First-principles data

Mo3Nb2 (11-20) (#166), 9.0 Å thick layer by r2SCAN+rVV10 -> specific surface energy 3.1 J m-2
Na2MnSnBr6 (R3), neutral Br-on-Sn antisite, 40-atom cell, from the pure elements by r2SCAN (remark: doubtful) -> E_f 3.2 eV
TaRb3S2Se2 (#42), point defect As_{S}, dopant: As, 25% by HLE17 -> calculated largest Eg near the Fermi energy 1.204 eV, calculated E_LUMO − E_HOMO 0.489 eV
TaCuRb2Se4 (010) (#70), 6.9 Å thick layer by HSE06 -> average distance from each atom to its closest neighbor 2.632 Å, distance between the top and bottom atomic planes of the slab 5.471 Å, shortest interatomic distance 2.386 Å
SrBa4B3N6 (#229), point defect V_{Ba}^0, pure-element reservoirs, 28-atom supercell by SCAN+rVV10 (remark: doubtful: it includes the strain energy of another functional's geometry) -> E_f -0.1 eV
ordered InP0.25Sb0.75 (#160) by PBEsol -> density of states within about 0.2 eV of the Fermi energy 0.051 states/eV per atom, GH 21.58 GPa, Young's modulus (Voigt–Reuss–Hill average) 56.10 GPa, elastic stiffness c11 78.42 GPa, elastic stiffness c12 32.41 GPa, elastic stiffness c13 27.73 GPa
Cu2PtMn (#119), point defect Pd_{Cu} (site 1 of 2), 1 of 16 replaced by r2SCAN -> length of lattice vector a 3.787 Å, unit-cell edge length c 7.419 Å, avg. dopant–NN distance (12 neighbors) 2.687 Å, per-atom volume change ΔV/V0 0.904 %
Al2In2Sc4ON7 (#8), near configuration by HSE06 -> calculated largest Eg near the Fermi energy 1.891 eV, calculated E_LUMO − E_HOMO 0.000 eV
HfZrVTe2Se4 (P1) by HSE06+D3(BJ) (remark: doubtful: it includes the strain energy of another functional's geometry) -> formation energy from the elements -1.1 eV per atom
ordered Cs0.5Na0.5C (#57), point defect H_{i}^0, 32-atom simulation cell by LDA (remark: doubtful) -> total spin magnetic moment of the cell 0.000 Bohr magnetons, maximum local spin moment 0.000 Bohr magnetons
SnGaBiTe (#160), freestanding sheet, 2 layers thick by LDA -> density of states within about 0.2 eV of the Fermi energy 0.089 states/eV per atom
Ga6RuSr2 (#147), point defect In_{Ga}, 1 of 18 replaced by HSE06 -> energy of substitution 0.3 eV
MgTaRuCo (F-43m), neutral Ru-on-Mg antisite, 32-atom cell, from the pure elements by r2SCAN (remark: doubtful: it includes the strain energy of another functional's geometry) -> E_f 1.4 eV
AgZnGa (P3m1), (11-20) surface, 7.3 Å film by PBEsol -> work function Φ 4.1 eV
ordered InAs0.4Sb0.6 (#44) by PBEsol -> cell volume per atom 32 Å³ per atom
Y6BSe3S2 (010) (#12), 11.7 Å thick layer by HSE06 -> work function Φ 2.4 eV
Hf5CN4 (I4/mmm) by PBEsol -> formation energy from the elements -1.7 eV per atom
ZrTi3N2 (Amm2), (010) surface, 6.9 Å film by MS1 -> density of states within about 0.2 eV of the Fermi energy 0.693 states/eV per atom
GaCoIrV (#216), point defect Vac_{V}^0, 32-atom simulation cell by r2SCAN -> density of states within about 0.4 eV of the Fermi energy 0.454 states/eV per atom, degree of spin polarisation around EF 58.75 %, total spin magnetic moment of the cell 11.05 Bohr magnetons, maximum local spin moment 1.526 Bohr magnetons
ZrRuFeSn (F-43m), neutral Sn vacancy, 32-atom cell by r2SCAN (remark: doubtful: the moment doesn't fit the electron count, so bands are partly filled on this k-mesh) -> total spin magnetic moment of the cell 16.48 Bohr magnetons, maximum local spin moment 2.501 Bohr magnetons
NiC2N2S2 (#12) by rVV10 -> maximum local spin moment 1.342 Bohr magnetons; vs expt.: ordered moment = 1.75 μB (for Ni, at 1.5 K, by neutron diffraction, on a powder)
PdRu3Zr2Si3 (110) (#38), 3.5 Å thick layer by r2SCAN+SOC -> work function Φ 4.0 eV
Ag2ThBa2Se5 (100) (#12), 12.7 Å thick layer by r2SCAN+D3(BJ) -> specific surface energy 0.6 J m-2
ZnBeS2, (11-20) slab, film thickness ~7 Å, {110}-oriented with respect to the parent cubic axes by LDA -> EA 3.3 eV
ordered Ba3Mo1.5W0.5O9 (#146) by GAM (remark: doubtful: it includes the strain energy of another functional's geometry) -> energy of mixing ΔE_mix (reference states: Ba3W2O9 and Ba3Mo2O9, both in space group R-3c) -0.752 meV atom⁻¹
MgLaRu (P-62m), (10-10) surface, 12.5 Å film by HSE06 -> density of states within about 0.2 eV of the Fermi energy 0.444 states/eV per atom
Sn2PbS2Se (110) (#36), 17.0 Å thick layer by HISS (remark: doubtful: the cells may differ in a second way, such as a distortion that only some of them made, so their differences needn't come from the stated change) -> calculated VBM–CBM gap 1.7 eV
Zn10Cu2Sc (#2), point defect V_{Zn}^0 (12-fold site), pure-element reservoirs, 26-atom supercell by SevenNet-0 (machine-learned potential) -> E_f 0.6 eV
CoNi (I41/amd), Ir substituting for Co, 1 in 16 by r2SCAN -> length of lattice vector a 3.574 Å, unit-cell edge length c 6.751 Å, avg. dopant–NN distance (12 neighbors) 2.518 Å, per-atom volume change ΔV/V0 1.444 %
NiWO4 (P2/c), Pd substituting for Ni, 12.5% Pd by r2SCAN+rVV10 (remark: not the ground state) -> total spin magnetic moment of the cell 12 Bohr magnetons, maximum local spin moment 1.671 Bohr magnetons
WTiP2 (#164) by HSE06 -> density of states within about 0.2 eV of the Fermi energy 0.314 states/eV per atom, Fermi velocity averaged over the Fermi surface 4.068 10⁵ m/s
In2FeSe4 (#82) by sX-LDA (remark: doubtful) -> calculated largest Eg near the Fermi energy 1.083 eV, calculated E_LUMO − E_HOMO 1.083 eV